{"formula": "tetragonal Cd2PAt", "sg": "I-42d, #122", "xc": "PET-MAD-S 1.6+D3(BJ) (machine-learned potential)", "volume [Å^3/atom]": 32.6}
{"formula": "pyrite-type platinum diarsenide", "xc": "DFT-PBEsol", "volume [Å^3/atom]": 17.9, "expt.": "volume 17.70 Å³/atom (diffraction)"}
{"formula": "tetragonal Sc2HfCu", "sg": "P4/mmm, #123", "case": "uniaxial strain ε = -0.5% along [001]", "xc": "DFT-HSE06", "volume [Å^3/atom]": 20.5}
{"formula": "hexagonal Hf2TiMnAl3", "sg": "P6mm, #183", "xc": "DFT-r2SCAN", "remark": "doubtful", "volume [Å^3/atom]": 17.3}
{"formula": "monoclinic La2Lu2PSbBi2", "sg": "P2/m, #10", "xc": "DFT-r2SCAN", "volume [Å^3/atom]": 30.7}
{"formula": "AlNiPt2", "sg": "P4/mmm", "xc": "DFT-r2SCAN", "volume [Å^3/atom]": 13.5}
{"formula": "tetragonal NbNiGe", "sg": "P4/nmm, #129", "xc": "rSCAN", "volume [Å^3/atom]": 14.3}
{"formula": "orthorhombic PtPd", "sg": "Pmmn, #59", "xc": "SCAN", "volume [Å^3/atom]": 14.7}
{"formula": "tetragonal Ba4SrAu2S8", "sg": "I4/mmm, #139", "xc": "DFT-PBEsol", "volume [Å^3/atom]": 26.0}
{"formula": "Zn2Hg3Te5", "sg": "I-4m2", "xc": "DFT-PBEsol", "volume [Å^3/atom]": 31.7}
{"formula": "triclinic Cu4Zn2Si2Se5S3", "sg": "P1, #1", "xc": "DFT-r2SCAN", "volume [Å^3/atom]": 19.9}
{"formula": "tetragonal Ni8Ga", "sg": "I4/mmm, #139", "xc": "SevenNet-l3i5 (machine-learned potential)", "volume [Å^3/atom]": 11.1}
{"formula": "monoclinic RbKPdBrCl3", "sg": "Pm, #6", "xc": "DFT-r2SCAN", "volume [Å^3/atom]": 32.0}
{"formula": "stannite copper cadmium tin selenide", "sg": "I-42m, #121", "case": "uniaxial strain ε = +3% along [001]", "xc": "DFT-HSE06", "volume [Å^3/atom]": 25.0, "expt.": "unstrained Cu2CdSnSe4 (I-42m): volume 24.26 Å³/atom (diffraction)"}
{"formula": "alpha-Ga2O3", "sg": "R-3c", "xc": "DFT-r2SCAN", "volume [Å^3/atom]": 9.6, "expt.": "Ga2O3 (C2/m): volume 10.44 Å³/atom (273 K, diffraction)"}
{"formula": "stannite-type Cu2CdGeTe4", "case": "uniaxial strain ε = -0.8% along [001]", "xc": "AM05", "volume [Å^3/atom]": 28.2}
{"formula": "tetragonal Sc4Au4CuAg3", "sg": "I4mm, #107", "xc": "r2SCAN+SOC", "volume [Å^3/atom]": 17.9}
{"formula": "rhombohedral InGa5Sb6", "sg": "R3, #146", "xc": "DFT (LDA)", "volume [Å^3/atom]": 28.7}
{"formula": "orthorhombic CdMgSTe", "sg": "Pmm2, #25", "case": "ε_biax = -1.5% in the (100) plane", "xc": "DFT-PBEsol", "volume [Å^3/atom]": 27.8}
{"formula": "tetragonal ordered Hf0.5Ti1.5Ge", "sg": "I4mm, #107", "xc": "DFT-r2SCAN", "volume [Å^3/atom]": 17.0}
{"formula": "GaAlNAs", "sg": "P3m1", "xc": "DFT (LDA)", "volume [Å^3/atom]": 16.1}
{"formula": "MgZnO2", "sg": "P4/nmm", "case": "at 3 GPa", "xc": "rigid-ion Morse (force field)", "volume [Å^3/atom]": 9.1}
{"formula": "tetragonal LaPdGe2Si", "sg": "I4mm, #107", "case": "ε_biax = +1% in the (100) plane", "xc": "HISS", "volume [Å^3/atom]": 19.5}
{"formula": "trigonal Ti5NbCN5", "sg": "P3m1, #156", "xc": "SevenNet-0 (machine-learned potential)", "volume [Å^3/atom]": 9.9}
{"formula": "cubic strontium hexafluorogermanate (SrGeF6)", "sg": "Fm-3m, #225", "case": "ε_biax = +1.2% in the (111) plane", "xc": "rev-vdW-DF2", "volume [Å^3/atom]": 19.2}
{"formula": "Li2NaTa3O9", "sg": "P-3m1", "xc": "DFT-PBEsol", "volume [Å^3/atom]": 12.3}
{"formula": "orthorhombic fluorine (F)", "sg": "Fmmm, #69", "case": "external pressure of 2 GPa", "xc": "SevenNet-0+D3(BJ) (machine-learned potential)", "volume [Å^3/atom]": 14.5}
{"formula": "Co2Zn2Ge", "sg": "P-3m1", "xc": "DFT (LDA)", "volume [Å^3/atom]": 12.8}
{"formula": "tetragonal Mg2PbSiAs4", "sg": "I-4, #82", "xc": "DFT-HSE06", "volume [Å^3/atom]": 26.2}
{"formula": "orthorhombic K2PdO2", "sg": "Cmc21, #36", "xc": "DFT-PBEsol", "volume [Å^3/atom]": 16.3}
{"formula": "orthorhombic Ti2TaMo3", "sg": "Cmm2, #35", "xc": "r2SCAN+SOC", "volume [Å^3/atom]": 16.2}
{"formula": "trigonal Ga4Al4TeSe7", "sg": "P3m1, #156", "case": "uniaxial strain ε = -2% along [11-20]", "xc": "PET-MAD-S 1.6+D3(BJ) (machine-learned potential)", "volume [Å^3/atom]": 25.0}